Simulation summary

DFT-PBEsol predicts that O2 W1 (P4_2/mnm) (using the GeO2 cell parameters) has a density of states within about 0.2 eV of the Fermi level of 0.527 states/eV per atom.
rVV10 gives Ag2 Cd1 O4 Sn1 (P4mm) a density of states within about 0.2 eV of the Fermi level of 0.337 states/eV per atom.
DFT-PBEsol predicts that Au1 H3 Hg1 (Pm-3m) has a density of states within about 0.2 eV of the Fermi level of 0.389 states/eV per atom, an elastic constant C11 of 101.9 GPa, an elastic constant C12 of 87.31 GPa and an elastic constant C44 of -26.80 GPa.
DFT-PBEsol gives Mo2 Nb1 W2 (Fmmm) (-1% (100) biaxial strain) a density of states within about 0.2 eV of the Fermi level of 0.490 states/eV per atom, an energy relative to the unstrained cell of 5.479 meV/atom and a mean in-plane stress, positive in tension of -5.398 GPa.
DFT-PBEsol predicts that Ni2 Si4 Ta1 Ti1 (P2/m) has a density of states within about 0.2 eV of the Fermi level of 0.525 states/eV per atom.
MS2 gives Fe1 Pt3 (Pm-3m) (using the Ni3Fe cell parameters) a density of states within about 0.2 eV of the Fermi level of 0.830 states/eV per atom, a spin polarisation near the Fermi level of -32.72 % and a largest spin moment on one atom of 2.828 μB. As measured, unstrained Fe1 Pt3 (phase not stated) has an ordered moment of 3.3 μB (for Fe).
DFT-r2SCAN gives N2 Ti1 Zr1 (R-3m) a density of states within about 0.2 eV of the Fermi level of 0.381 states/eV per atom.
DFT-PBE predicts that Fe2CoPt5Ni2 (P4mm) (+1% biaxial strain in the (100) plane) has a density of states within about 0.2 eV of the Fermi level of 1.090 states/eV per atom, a spin polarisation near the Fermi level of -52.24 %, a largest spin moment on one atom of 2.987 μB, an energy relative to the unstrained cell of 3.286 meV/atom and a mean in-plane stress, positive in tension of 3.894 GPa.
DFT (LDA) gives Cd1 Se2 Sn1 (P4mm) (using the CdSnS2 cell parameters) a density of states within about 0.2 eV of the Fermi level of 0.333 states/eV per atom and a mean Fermi velocity of 4.132 10⁵ m/s.
DFT-r2SCAN gives Al1 B1 N1 Sb1 (Cm) (uniaxially strained by -0.75% along [010]) a density of states within about 0.2 eV of the Fermi level of 0.226 states/eV per atom, an energy relative to the unstrained cell of 0.733 meV/atom and a uniaxial stress, positive in tension of -1.484 GPa.
LAK gives Nb1 O4 V1 (Cmmm) (using the TaNbO4 cell parameters) a density of states within about 0.2 eV of the Fermi level of 0.334 states/eV per atom, a spin polarisation near the Fermi level of 80.81 % and a largest spin moment on one atom of 1.608 μB.
DFT-r2SCAN predicts that B1 P2 Sb1 (P-4m2) has a density of states within about 0.2 eV of the Fermi level of 0.303 states/eV per atom and a mean Fermi velocity of 8.143 10⁵ m/s.
LAK gives LiCu2P2 (I4/mmm) a density of states within about 0.2 eV of the Fermi level of 0.196 states/eV per atom.
DFT-PBE gives Ga1 In2 Pb1 Sr2 (P3m1) a density of states within about 0.2 eV of the Fermi level of 0.532 states/eV per atom.
DFT (LDA) gives Al6 Co2 Ni1 (P-3m1) a density of states within about 0.2 eV of the Fermi level of 0.573 states/eV per atom.
DFT-PBEsol gives Cu4Ag2GaSn (Amm2) (-1% biaxial strain in the (010) plane) a density of states within about 0.2 eV of the Fermi level of 0.265 states/eV per atom, an energy relative to the unstrained cell of 0.516 meV/atom and a mean in-plane stress, positive in tension of -0.502 GPa.
DFT-PBE predicts that Ag2 Cd1 Li1 (Fm-3m) has a density of states within about 0.2 eV of the Fermi level of 0.292 states/eV per atom and a mean Fermi velocity of 12.11 10⁵ m/s.
PBE+rVV10L predicts that Cu2 Mg1 S4 Sn1 (P-3m1) has a density of states within about 0.2 eV of the Fermi level of 0.645 states/eV per atom.
DFT-PBE gives Co2 Rh1 Ru1 (Cmmm) (+1.6% biaxial strain in (001), no Poisson relaxation) a density of states within about 0.2 eV of the Fermi level of 1.385 states/eV per atom, a mean Fermi velocity of 3.484 10⁵ m/s, a spin polarisation near the Fermi level of -6.52 % and a largest spin moment on one atom of 1.038 μB.
PBE+D4 predicts that Al3 N1 P1 Sb1 (Imm2) has a density of states within about 0.2 eV of the Fermi level of 0.207 states/eV per atom.
DFT-PBEsol predicts that Al1 Co2 Ti1 (P4/mmm) has a density of states within about 0.2 eV of the Fermi level of 0.654 states/eV per atom, a mean Fermi velocity of 2.854 10⁵ m/s, a spin polarisation near the Fermi level of 18.98 % and a largest spin moment on one atom of 0.365 μB. Measurements on Al1 Co2 Ti1 (Fm-3m) find an ordered moment of 0.35 μB (for Co).
DFT-PBE predicts that C1 Mo1 Ti1 (P3m1) (uniaxially strained by +1% along [0001]) has a density of states within about 0.2 eV of the Fermi level of 0.590 states/eV per atom, a mean Fermi velocity of 1.922 10⁵ m/s, an energy relative to the unstrained cell of 0.992 meV/atom and a uniaxial stress, positive in tension of 3.460 GPa.
DFT-PBEsol gives Ir1 Te2 (C2/m) a density of states within about 0.2 eV of the Fermi level of 0.196 states/eV per atom.
DFT (LDA) predicts that B2 CoGa (Pm-3m) has a density of states within about 0.2 eV of the Fermi level of 0.664 states/eV per atom and a mean Fermi velocity of 2.505 10⁵ m/s.